Simulation summary

crystal & space group & case & theory & remark & result & measured \\
\hline
LaRhGe3 & I4mm & - & PET-OMat-S (machine-learned potential) & - & ΔE$_f$ -0.8 eV/atom & - \\
TaBi$_2$KO$_6$ & No. 99 & - & MACE-MPA-0 (machine-learned potential) & - & volume per atom 16 Å^3/atom & - \\
RhTi & No. 187 & - & DFT (PBEsol) & - & volume per atom 15 Å^3/atom & RhTi (P4/mmm): volume = 14.60 Å³/atom (diffraction) \\
AlGaInSb$_3$ & No. 156 & - & DFT (PBE) & - & ΔE$_f$ -0.1 eV/atom & - \\
SbBN2 & Pmmn & - & rev-vdW-DF2 & - & ΔE$_f$ 0.1 eV/atom & - \\
ZnGeN$_2$ & No. 160 & biaxial ε$_∥$ = +0.8%, (0001) plane & DFT-LDA & - & strain perpendicular to the (0001) plane -0.427 % & - \\
fluorite-type SrCl$_2$ & No. 225 & biaxial ε$_∥$ = -2%, (001) plane & DFT (PBE) & - & conduction-band effective mass 0.40 mₑ & - \\
CoMn$_2$Li$_2$O$_8$ & No. 12 & under biaxial strain of +2% in the (001) plane, other dimensions fixed & DFT (PBEsol) & doubtful & mean NN distance 1.866 angstrom; min. O–1NN distance 1.824 angstrom; longest O bond length in the first coordination shell 2.010 angstrom & - \\
SnSi$_3$C$_2$Ge$_2$ & No. 160 & - & rev-vdW-DF2 & - & volume per atom 16 Å^3/atom & - \\
HfSSe & No. 156 & biaxial ε$_∥$ = +1%, (0001) plane & rev-vdW-DF2 & - & strain energy E$_s$ 2.285 meV per atom; mean in-plane normal stress in the tension-positive convention 1.554 GPa & - \\
Zn3As2 & P42/nmc & - & r2SCAN meta-GGA & - & density ρ 5.663 g/cc; mean NN distance 2.441 angstrom; lattice parameter a 8.322 angstrom; cell length c 11.72 angstrom; As-site bond distance averaged over the first neighbor shell 2.499 angstrom & density = 5.578 g/cm³ (D5_9, tetragonal), a = 8.316, c = 11.76 Å (Zn3P2 type) \\
Sc$_2$SeTe$_2$ & - & atomically thin sheet & DFT (PBEsol) & doubtful & CBM depth below vacuum 4.8 eV & - \\